First-principles data

According to r²SCANh, K2ThAs2O6 (R-3m) has a calculated bandgap of 5.00 eV.
At the r²SCAN+rVV10 level, Cu3NbSe3S (R3m) shows a calculated bandgap of 1.53 eV.
According to HSE, VMoO5(OH) (P1) has a calculated bandgap of 3.01 eV.
According to HSE, Mg5BeP4 (P-3m1) has a calculated bandgap of 1.45 eV.
At the r²SCAN level, Pt2CuAu (R-3m) shows a calculated bandgap of 0.00 eV.
At the HSE level, GaSCl (Pnnm) shows a calculated bandgap of 4.13 eV.
According to HSE, SrZn2Sb2 (P-3m1) has a calculated bandgap of 0.33 eV. Experiment gives it a band gap of 0.27 eV (polycrystal, thermal gap from the Seebeck maximum).
At the r²SCAN+rVV10 level, Tl2ZnI4 (I-42m) shows a calculated bandgap of 1.76 eV.